At the r²SCAN level, Bi2Rh2Li3 (space group R-3m) shows an elastic shear modulus of 30 GPa and a Young's modulus of 79 GPa.

At the r²SCAN level, the C self-interstitial in Hf4CO (space group P21/c) shows an E_b of one added C atom of 1.54 eV, a ΔV_rel(C_i) of 2.6 Å^3 and a C-induced change in net cell magnetic moment (one atom added) of 0.00 μ_B.

According to r²SCAN+rVV10, the Sb4Te5S(40-1) surface (space group Cm) has a surface energy of 0.28 J m⁻².

At the r²SCAN level, the (111) surface of Ca16NiSi7O32 (space group P1) shows a surface energy of 0.95 J m⁻².

According to r²SCAN, PtYGe (space group Pnma) has a volume per atom of 19.4 Å3/atom.

According to r²SCAN, with faces that a learned potential relaxed and DFT didn't, IrNiO4 (space group Cmmm) has an E_form of a 5 nm particle from MLFF-relaxed slabs not re-relaxed in DFT of -0.845 eV atom⁻¹.

Experiment gives CuY2KS4 (Cmcm) a volume of 22.50 Å³/atom (diffraction). According to r²SCAN, CuY2KS4 (space group Cmcm) has a volume per atom of 22.8 Å3/atom.

According to r²SCAN, the Ga2Y(10-11) surface (space group P6/mmm) has a surface energy of 1.12 J m⁻².

At the HSE level, BeP2 (space group C2/c) shows a calculated bandgap of 1.54 eV.

According to DD-RSH-CAM, CdAlSbTe (space group Pmn21) has a calculated DD-RSH-CAM band gap of 2.29 eV.

At the r²SCAN level, a neutral Se vacancy in Sn3SrCs4Se9 (space group R3) shows a change in net spin moment caused by a single vacancy of 0.00 μ_B.

At the r²SCAN level, Sc6O (space group P-31m) shows an elongation of the equilibrium morphology of 1.11, a particle flatness (Wulff model) of 1, a proportion of the equilibrium particle surface occupied by the dominant facet type of 38 %, an average surface energy γ_avg of the Wulff particle of 1.276 J m⁻², a nanoparticle formation energy (size 5 nm) of -0.690 eV atom⁻¹ and an equilibrium morphology sphericity of 0.95.

At the r²SCAN+rVV10 level, BiSc4Te3 (space group I4/mmm) shows an elastic shear modulus of 36 GPa and a Young's modulus of 92 GPa.

According to r²SCAN, the InCdAg3(20-1) surface (space group P21/m) has a workfunction of 4.26 eV.

At the HSE level, HAsO3 (space group P21/c) shows a calculated minimum direct band gap of 6.07 eV, a calculated band gap in the presence of spin-orbit coupling of 5.99 eV, a density of 3.05 g cm⁻³ and an energy above the lowest-energy combination of other phases of 11 meV per atom.

According to r²SCAN+rVV10, interstitial Ni in Hg2CdTe2S (space group Cmc21) has a ΔV_rel(Ni_i) of 5.9 Å^3 and a Ni-induced change in net cell magnetic moment (one atom added) of 0.13 μ_B.

According to r²SCAN+rVV10, Sn6HfTe8 (space group R-3) has a calculated minimum direct band gap of 1.21 eV.

At the r²SCAN level, the In2MgS4(311) surface (space group Fd-3m) shows a surface energy of 0.61 J m⁻².

At the r²SCAN+rVV10 level, the TiZr4Pb5O15(010) surface (space group Cm) (remark: about 0.9 eV more on a face of like energy) shows an E_vac − E_CBM (semilocal DFT) of 2.45 eV and an ionization potential (semilocal DFT) of 5.71 eV.

At the r²SCAN level, YFeSi3 (space group I4mm) shows a ΔE_f of -0.48 eV atom⁻¹.

In experiments on NaCrF4 (P21/c), the volume is 12.66 Å³/atom (diffraction). At the r²SCAN+U level, NaCrF4 (space group P21/c) shows a volume per atom of 12.4 Å3/atom.

According to r²SCAN, InAuZr6 (space group Pm-3) has a density of 8.28 g cm⁻³, an energy above the lowest-energy combination of other phases of 1 meV per atom, a cohesive energy (E_coh) of 5.33 eV atom⁻¹ and a D(E_F) of 0.89 per eV per atom.

At the DD-RSH-CAM with spin-orbit coupling level, HgCd2O3 (space group C2/m) shows a calculated bandgap of 2.07 eV.

According to r²SCAN, La2O5C (space group Ama2) has an elastic shear modulus of 44 GPa and a Young's modulus of 118 GPa.

At the optB88-vdW level, SnSb4Se4 (space group P-3m1) shows a volume per atom of 28.9 Å3/atom.

According to the study of a defect (r²SCAN, against HSE06's band edges, with one trapped carrier's self-interaction removed), a P antisite on the S site in AlZnPS (space group R3m) has an E_form (mid-gap Fermi level, growth conditions favoring the defect) of 0.14 eV.

At the r²SCAN level, Pd5MnS (space group P4/mmm) shows a ΔE_f of -0.36 eV atom⁻¹.

According to r²SCAN, the Pt5Li2Si3(131) surface (space group Cmc21) has a surface energy of 1.27 J m⁻².

According to GGA-PBEsol, PtGa (space group P63/mmc) has a volume per atom of 16.7 Å3/atom.

At the r²SCAN level, Ag8Zn4MnSc3F28 (space group Pm) shows a density of 5.06 g cm⁻³, an energy above the lowest-energy combination of other phases of 15 meV per atom and a cohesive energy (E_coh) of 4.11 eV atom⁻¹.

At the r²SCAN level, the (010) surface of Mg4HfTi5O16 (space group Cm) shows a surface energy of 1.37 J m⁻².

According to r²SCAN, harmonic, Ti7HfO16 (space group Immm) has a min ω_opt(Γ) (r2SCAN, < 0 if imaginary) of -92 cm-1, a r2SCAN maximum zone-center phonon frequency without the nonanalytic correction of 821 cm-1, a r2SCAN frequency of the softest cell-doubling mode (imaginary shown as negative) of -79 cm-1, a r2SCAN most negative phonon frequency (0 if no imaginary modes) of -92 cm-1 and an upper limit of the r2SCAN phonon spectrum of 824 cm-1.